Simulation summary

monoclinic lithium vanadium oxide (Li3VO4) (C2/m), same cell size and shape as Li3NbO4 / DD-RSH-CAM / computed min. direct gap 3.437 eV [measured: unstrained Li3VO4 (Pmn21): optical gap 3.87 eV (single crystal, UV-visible transmission edge)]
K4SnPb3Br12 (I4/m) / HSE / computed min. direct gap 2.235 eV
CdAs2 (I4122), -1% biaxial strain in the (110) plane / sX-LDA / computed min. direct gap 1.195 eV / median ħω of optical transitions 3.358 eV
Y2ScGaO6 (R-3), on the lattice of Y2ScAlO6 / GW (G0W0 from HSE06) / computed min. direct gap 6.975 eV / median ħω of optical transitions 11.07 eV
rhombohedral CH6BF4N3 (R3m), at 3 gigapascals / HSE06+D3 / computed min. direct gap 7.431 eV / harmonic mean of the directional hole effective masses 2.957 m0 [measured: CH6BF4N3 (R3m) at ambient pressure: optical gap 6.42 eV (UV transmission cut-off edge)]
PbGe2SSe2 (Imm2), at 2 GPa / HSE / computed min. direct gap 0.472 eV / median ħω of optical transitions 2.850 eV
tetragonal Ca2HfGeO6 (I4/m) / GW (G0W0 from PBEsol) / computed min. direct gap 6.562 eV / median ħω of optical transitions 11.38 eV
tetragonal Tl5AuO2Se (P4/mmm), same cell size and shape as Cs5AuO2Se / evGW0@r2SCAN / computed min. direct gap 0.229 eV